When NiSO4 (Cmcm) is calculated with HSE06+D3 (remark: D3 may have made this false), the formation energy per atom is -1.53 eV atom⁻¹. In experiments on NiSO4 (Cmcm), the formation enthalpy is -873 kJ/mol, or -1.51 eV/atom (orthorhombic, 298 K).
We ran LAK on orthorhombic Tl2Cu2SnS4 (Ibam) and found that its formation energy per atom is -0.47 eV atom⁻¹.
We ran r2SCAN+D4 on chalcopyrite silver gallium telluride and found that its formation energy per atom is -0.32 eV atom⁻¹. Experimentally, it has a formation enthalpy of -119.6 kJ/mol (298 K, EMF).
We ran GGA-PBE on Ni2VGa (Fm-3m) and found that its formation energy per atom is -0.28 eV atom⁻¹.
When γ-indium monoselenide (R3m) (geometry from r2SCAN plus rVV10 nonlocal correlation) is calculated with RPA, the formation energy per atom is -0.62 eV atom⁻¹. In the lab, it shows a formation enthalpy of -118 kJ/mol (rhombohedral, 298 K).
When colquiriite-type LiSAF is calculated with HSE, the formation energy per atom is -3.74 eV atom⁻¹.
When rock-salt lanthanum monotelluride (Fm-3m) is calculated with revPBE+D3, the formation energy per atom is -1.60 eV atom⁻¹. Experimentally, it has a formation enthalpy of -279.2 kJ/mol, or -1.447 eV/atom (298 K, Knudsen effusion mass spectrometry).
When tetragonal dicobalt boride (I4/mcm) is calculated with GGA-PBE, the formation energy per atom is -0.24 eV atom⁻¹.
When Cu12Sb4S13 tetrahedrite is calculated with GGA-PBEsol, the formation energy per atom is -0.25 eV atom⁻¹. When it is measured, the formation enthalpy is -929 kJ/mol (at 298 K, by electromotive force measurements).
We ran vdW-DF-cx on CdCl2-type cobalt chloride (R-3m) and found that its formation energy per atom is -0.68 eV atom⁻¹. In experiments on it, the formation enthalpy is -76.9 kcal/mol (298 K).
When HgIn2Te4 (I-42m) is calculated with BLYP, the formation energy per atom is -0.31 eV atom⁻¹.
When Na2Te (Fm-3m) is calculated with r²SCAN, the formation energy per atom is -1.13 eV atom⁻¹. Experimentally, it has a formation enthalpy of -351.3 kJ/mol (298 K).
We ran GGA-PBEsol on AlB2-type chromium diboride (P6/mmm) and found that its formation energy per atom is -0.38 eV atom⁻¹. In experiments on CrB2 (P6/mmm), the formation enthalpy is -125.4 kJ/mol (298 K).
When tetragonal calcium carbide (I4/mmm) is calculated with PET-MAD (a learned potential that was trained on r2SCAN), at its own relaxed structure and not DFT's, the formation energy per atom is -0.13 eV atom⁻¹. As measured, it has a formation enthalpy of -59.8 kJ/mol (C11, 298 K).
When L12 Fe3Pt is calculated with BEEF-vdW, with its ensemble's spread, the formation energy per atom is -0.09 eV atom⁻¹.
We ran optB86b-vdW on VAu2 (Cmcm) and found that its formation energy per atom is -0.04 eV atom⁻¹.
We ran RPBE on orthorhombic divanadium carbide (Pbcn) and found that its formation energy per atom is -0.47 eV atom⁻¹. When V2C (β, hexagonal, P63/mmc) is measured, the formation enthalpy is -147.4 kJ/mol (298 K).
We ran vdW-DF-cx on tetragonal strontium tungstate and found that its formation energy per atom is -2.76 eV atom⁻¹. When it is measured, the formation enthalpy is -1639 kJ/mol (298 K, Barin's thermochemical tables).
We ran SCAN on La2O2Te (I4/mmm) and found that its formation energy per atom is -3.31 eV atom⁻¹.
When defect chalcopyrite CdIn2Te4 (I-4) is calculated with revPBE+D3, the formation energy per atom is -0.28 eV atom⁻¹.
When stannite copper cadmium tin selenide is calculated with optB88-vdW, the formation energy per atom is -0.36 eV atom⁻¹.
We ran GGA-PBE on monoclinic SrHI3O9 (P21/c) and found that its formation energy per atom is -0.86 eV atom⁻¹.
When rutile-type ruthenium dioxide is calculated with optB88-vdW, the formation energy per atom is -1.27 eV atom⁻¹. In experiments on RuO2 (P42/mnm), the formation enthalpy is -305.1 kJ/mol (298 K, Kubaschewski thermochemical tables).
We ran GGA-PBE on orthorhombic MoPt (Pmma) and found that its formation energy per atom is -0.33 eV atom⁻¹.
When alpha-bismuth telluride is calculated with HSE, the formation energy per atom is -0.26 eV atom⁻¹. Experimentally, it has a formation enthalpy of -17.9 kcal/mol (298 K, EMF).
When corundum-type Mg4Ta2O9 (P-3c1) is calculated with r2SCAN+rVV10, corrected for spin-orbit coupling, the formation energy per atom is -3.14 eV atom⁻¹.
When cubic spinel cadmium chromite is calculated with BLYP, the formation energy per atom is -1.86 eV atom⁻¹.
We ran PBE+D3 on triclinic TlInP2Se6 (P-1) (remark: D3 may have made this false) and found that its formation energy per atom is -0.28 eV atom⁻¹.
When Heusler Ni2TiSn is calculated with LAK, the formation energy per atom is -0.28 eV atom⁻¹. Experiment gives it a formation enthalpy of -187 kJ/mol (298 K, direct reaction calorimetry).
We ran r2SCAN+D4 on perovskite BaZrS3 (Pnma) and found that its formation energy per atom is -2.16 eV atom⁻¹.
We ran r2SCANh on CsCl-type ScRh and found that its formation energy per atom is -1.18 eV atom⁻¹. In experiments on ScRh (Pm-3m), the formation enthalpy is -189 kJ/mol.
We ran PBE+D3 on fct iron platinum and found that its formation energy per atom is -0.21 eV atom⁻¹. When it is measured, the formation enthalpy is -45.9 kJ/mol (give or take 0.02).